Computed values

Within DFT-PBE, the Nb$_{Zr}$ defect in Zr$_{2}$Hf$_{2}$C$_{3}$N (space group No. 12) (with 25% niobium and +0.8% equibiaxial strain parallel to (10$\bar{1}$0) in the ordered crystal's frame) is found to have a unit cell dimension a of 5.630 angstrom, a lattice parameter b of 3.320 angstrom, a length of lattice vector c of 10.97 angstrom, a mean distance between the dopant and its 6 nearest neighbours of 2.291 angstrom and a relative change in volume per atom of -0.892 %.
Within DFT-PBEsol, the neutral H$_{i}$ defect in zincblende zinc telluride (periodic cell with 32 atoms) is found to have a largest host-atom relaxation distance of 1.076 angstrom.
Within r2SCAN+D3(BJ), a nanosheet of PtHfSe$_{3}$Te (space group No. 6) (1-layer) (remark: doubtful) is found to have an ionisation energy of 4.91 eV.
The neutral In$_{Sc}$ defect in AlScIn$_{2}$O$_{4}$ (space group No. 164) (32-atom supercell, referenced to the pure elements) was studied in optB88-vdW (remark: doubtful: it includes the strain energy of another functional's geometry), where its formation enthalpy equals 6.03 eV.
Within DFT-PBEsol, ZnIr$_{2}$Si$_{2}$ (space group No. 164) is found to have a computed energy gap of 0.00 eV.
Within DFT-PBEsol, a (0001)-oriented IrMn$_{3}$ surface (space group No. 194) (film thickness 6.0 Å) (remark: doubtful) is found to have a ⟨d$_{NN}$⟩ of 2.406 angstrom, a z$_{max}$ − z$_{min}$ of the slab's atomic positions of 3.925 angstrom and a closest atom–atom distance of 2.376 angstrom.
Within MACE-MPA-0+D3(BJ) (machine-learned potential), a (1 0 0)-oriented anti-K2NiF4-type Bi$_{2}$Ca$_{4}$O surface (film thickness 9.4 Å) is found to have a specific surface energy of 0.94 J m-2.
Within SevenNet-l3i5 (machine-learned potential), the neutral V$_{Ti}$ defect in Ni$_{4}$TaTi (space group No. 216) (24-atom supercell, referenced to the pure elements) is found to have a formation enthalpy of 2.27 eV.
Within DFT-PBE, Si$_{2}$CGe (space group No. 156) is found to have a unit cell dimension a of 3.469 angstrom, a length of lattice vector c of 5.976 angstrom, a ρ$_{calc}$ of 3.755 g/cm3, a ⟨d$_{NN}$⟩ of 2.053 angstrom and a closest atom–atom distance of 1.924 angstrom.
Within DFT (LDA), a nanosheet of PtMnSeS$_{3}$ (remark: doubtful: it includes the strain energy of another functional's geometry) is found to have a formation energy per atom of -0.39 eV/atom.
Within DFT-PBEsol, Rb2MgZnF6 (space group P4/mmm) is found to have a unit cell dimension a of 4.083 angstrom, a length of lattice vector c of 8.166 angstrom, a ρ$_{calc}$ of 4.570 g/cm3, a ⟨d$_{NN}$⟩ of 2.203 angstrom and an avg. distance from Mg to its 6 NNs of 2.034 angstrom.
alpha-gallium(III) fluoride was studied in PET-MAD-S 1.6 (machine-learned potential), where its C$_{44}$ equals 69.74 GPa, its Poisson's ratio ν$_{H}$ in the Hill approximation equals 0.082, its isotropic aggregate V$_{P}$ equals 4.794 km s⁻¹, its transverse wave speed c$_{T}$ in a polycrystalline solid equals 3.234 km s⁻¹ and its Debye temperature (elastic) equals 466.3 K.
A nanosheet of TaZr$_{2}$HfS$_{8}$ was studied in DFT-r2SCAN, where its D(E) averaged from about 0.4 eV below to about 0.4 eV above E$_{F}$ equals 0.307 states/eV per atom.
The (100) surface of FeAs2 (space group Pnnm) (10.5 Å film) was studied in rev-vdW-DF2 (remark: doubtful), where its specific surface energy equals 2.26 J m-2.
ordered NiGe$_{0.5}$Si$_{0.5}$ (space group No. 11) was studied in DFT-PBEsol, where its D(E) averaged from about 0.2 eV below to about 0.2 eV above E$_{F}$ equals 0.315 states/eV per atom.
Ga4AlAs5 (space group Cm) was studied in DFT-PBEsol (remark: doubtful: it relaxed to a cell whose proportions differ from the given one's by over 8%), where its formation energy per atom equals -0.33 eV/atom.
When LaLuO3 (Pnma) is measured, the optical gap is 5.6 eV (at an unstated temperature, on a single crystal). Within DFT-PBE, the (001) surface of LaLuO3 (space group P21/m) (13.3 Å film) is found to have a computed energy gap of 2.71 eV.
rhombohedral Rb₄MoSeS₃ (space group R3m) was studied in DFT-PBE, where its ρ$_{calc}$ equals 3.194 g/cm3, its ⟨d$_{NN}$⟩ equals 2.817 angstrom, its unit cell dimension a equals 9.622 angstrom, its length of lattice vector c equals 11.92 angstrom, its mean nearest-neighbor distance d$_{NN}$(S) equals 2.312 angstrom and its mean nearest-neighbor distance d$_{NN}$(Se) equals 2.493 angstrom.
TiMoN2 (space group P-6m2) was studied in DFT-PBEsol, where its cell volume per atom equals 9.5 Å³/atom.
Within r2SCAN+D3(BJ), the neutral H$_{i}$ defect in ordered WS$_{1.5}$Se$_{0.5}$ (space group No. 156) (24-atom supercell, referenced to the pure elements) is found to have a formation enthalpy of 1.52 eV.
Within PBE+D3(BJ), the Cd$_{In}$ defect (next to 3 As and 1 Sb) in AlIn$_{2}$Sb$_{2}$As (space group No. 156) (x_Cd = 25%) (remark: doubtful) is found to have a total spin moment m$_{s}$ of the cell of 0.000 Bohr magnetons and a maximum spin magnetic moment on a single atom of 0.000 Bohr magnetons.
cobalt triphosphide (space group No. 204) was studied in DFT-PBE (remark: doubtful), where its D(E) averaged from about 0.4 eV below to about 0.4 eV above E$_{F}$ equals 0.054 states/eV per atom.
Within DFT-PBE, a (1 0 0)-oriented Al$_{2}$NiPt surface (space group No. 4) (film thickness 14.2 Å) is found to have a D(E) averaged from about 0.2 eV below to about 0.2 eV above E$_{F}$ of 0.292 states/eV per atom.
The (110) surface of tetragonal LaVO4 (space group I41/amd) (5.3 Å film) was studied in DFT-HSE06, where its ionisation energy equals 8.16 eV.
HgZnS2 (space group Cm) was studied in HSE06+D3(BJ), where its computed maximum gap around the Fermi energy equals 1.570 eV and its computed energy gap between occupied and unoccupied states equals 1.570 eV.
FeCoB2 (space group I-4m2) was studied in DFT-PBEsol, where its unit cell dimension a equals 2.909 angstrom, its length of lattice vector c equals 14.56 angstrom, its ρ$_{calc}$ equals 7.354 g/cm3, its ⟨d$_{NN}$⟩ equals 1.941 angstrom and its closest atom–atom distance equals 1.795 angstrom.
Within DFT-PBE, a (0 1 0)-oriented WVGe$_{2}$Si$_{2}$ surface (space group No. 65) (film thickness 8.0 Å) is found to have a D(E) averaged from about 0.2 eV below to about 0.2 eV above E$_{F}$ of 0.595 states/eV per atom.
Within rSCAN, the (1 1 1) facet of strontiofluorite (strontium difluoride) (film thickness 16.6 Å) is found to have a conduction band minimum below the vacuum level of 0.96 eV.
a (1 1 0)-oriented B2 MnNi surface (space group No. 221) (film thickness 6.1 Å) was studied in DFT-PBE, where its magnetic moment equals 2.15 μ_B/atom.
Within PW91, WC-type niobium(III) nitride (space group No. 187) is found to have a D(E) averaged from about 0.2 eV below to about 0.2 eV above E$_{F}$ of 0.116 states/eV per atom.
Within optB88-vdW, SnGe$_{2}$N$_{4}$ (space group No. 122) is found to have a computed energy gap of 0.73 eV.
a (0 1 0)-oriented Ca$_{2}$Ge$_{2}$Se$_{3}$Te$_{3}$ surface (space group No. 8) (film thickness 4.8 Å) was studied in PW91, where its computed minimum direct energy gap equals 1.312 eV.